When selenium-site arsenic (As_Se) in AgLaSrSSe2 [Cmcm] (1 of 12 replaced) is calculated with B3PW91 (remark: doubtful), the calculated largest energy gap near the Fermi level is 1.567 eV, the net magnetic moment of the simulation cell (spin only) is 1 Bohr magnetons and the largest local spin magnetic moment μ_spin is 0.284 Bohr magnetons. We ran PBEsol on KNaRu2O6 [C2/c] (remark: not the ground state; doubtful) and found that its calculated largest energy gap near the Fermi level is 0.348 eV. We ran r²SCAN+D3(BJ) on ordered Mg0.4Zn0.6S [Imm2] and found that its calculated largest energy gap near the Fermi level is 3.100 eV and its calculated E_gap (HOMO-LUMO) is 3.100 eV. When a neutral magnesium vacancy defect (Vac_Mg) in Zn2CdMg2O5 [C2] (periodic cell with 30 atoms) is calculated with revPBE0, the calculated largest energy gap near the Fermi level is 1.819 eV, the calculated E_gap (HOMO-LUMO) is 0.819 eV, the net magnetic moment of the simulation cell (spin only) is 2 Bohr magnetons and the largest local spin magnetic moment μ_spin is 0.664 Bohr magnetons. When AgNCO [R-3] is calculated with r²SCAN+rVV10, the calculated largest energy gap near the Fermi level is 3.323 eV and the calculated E_gap (HOMO-LUMO) is 3.323 eV. We ran HSE06 on antimony-site tin (Sn_Sb) in Ag2SrBaSb2 [P-3m1] (1 of 8 replaced) and found that its calculated largest energy gap near the Fermi level is 0.262 eV and its calculated E_gap (HOMO-LUMO) is 0.000 eV. Measurements on AgCNS (C2/c) find a band gap of 3.4 eV (powder, nanostructure, diffuse reflectance). When Se substituting for Ag in orthorhombic AgCNS [Pnnm] (1 in 8) is calculated with AM05, the calculated largest energy gap near the Fermi level is 2.387 eV and the calculated E_gap (HOMO-LUMO) is 0.036 eV. When Al2Bi2SrO7 [R32] is calculated with PBEsol+D3, the calculated largest energy gap near the Fermi level is 3.282 eV and the calculated E_gap (HOMO-LUMO) is 3.282 eV. When Sb substituting for Se in KNa4CuO2Se [P4/mmm] (1 in 4) is calculated with LDA+U, the calculated largest energy gap near the Fermi level is 1.070 eV and the calculated E_gap (HOMO-LUMO) is 0.000 eV. When Zn3CdS2Te2 [Pm] is calculated with BLYP, the calculated largest energy gap near the Fermi level is 0.547 eV and the calculated E_gap (HOMO-LUMO) is 0.547 eV. We ran HSE06 on Hf2N2Se [Immm] and found that its calculated largest energy gap near the Fermi level is 2.927 eV and its calculated E_gap (HOMO-LUMO) is 2.927 eV. Experimentally, undoped CuGaS2 (chalcopyrite, I-42d) has a band gap of 2.44 eV. We ran TASK on sulfur-site germanium (Ge_S) in chalcopyrite copper gallium sulfide (1 of 16 replaced) and found that its calculated largest energy gap near the Fermi level is 1.071 eV and its calculated E_gap (HOMO-LUMO) is 0.000 eV.